Task: estimate the DFT-r2SCAN result for As1 O5 Ta1 [C2].
Answer: compression modulus 40 GPa

Task: estimate the r²SCAN+rVV10 result for Cs1 Ir2 Ni1 Te6 [P-31m].
Answer: V/N 35.6 Å³ per atom

Q: What does r²SCAN+rVV10 give for Te4 Th1 [P4/nbm]?
A: The V/N is 35.1 Å³ per atom.

Q: What does DFT-r2SCAN give for Ge3 Lu2 Sc1 Y2 [R-3m]?
A: The V/N is 23.2 Å³ per atom.

Task: estimate the r²SCANh result for Cd31Be7Ga2S40 [P1].
Answer: V/N 22.8 Å³ per atom

Q: What does r²SCAN+rVV10 give for Al1 Cu1 Te2 [Pca2_1]?
A: The shear elastic modulus is 16 GPa and the tensile modulus is 42 GPa.

Q: What does DFT-HSE06 give for In1 N1 [P4_2/mnm]?
A: The calculated band gap is 0.78 eV.
Experiment gives In1 N1 (P63mc) a band gap of 0.7 eV (photoluminescence).

Task: estimate the DFT-r2SCAN result for Er1 In1 Ni1 [P-62m].
Answer: shear elastic modulus 32 GPa and tensile modulus 87 GPa

Task: estimate the DFT-HSE06 result for As2 O11 Ti3 [C2/c].
Answer: calculated band gap 4.89 eV

Task: estimate the DFT-r2SCAN result for Pt2 Zn1 (103) [I4/mmm].
Answer: electron work function 5.27 eV

Task: estimate the DFT-r2SCAN result for a neutral missing Si atom (VSi) in B-type Gd2Si2O7.
Answer: vacancy-induced Δμ_tot 2 μ_B

Q: What does DFT-r2SCAN give for the (110) surface of SnGe4Si5 [I-4]?
A: The surface formation energy is 1.22 J/m^2.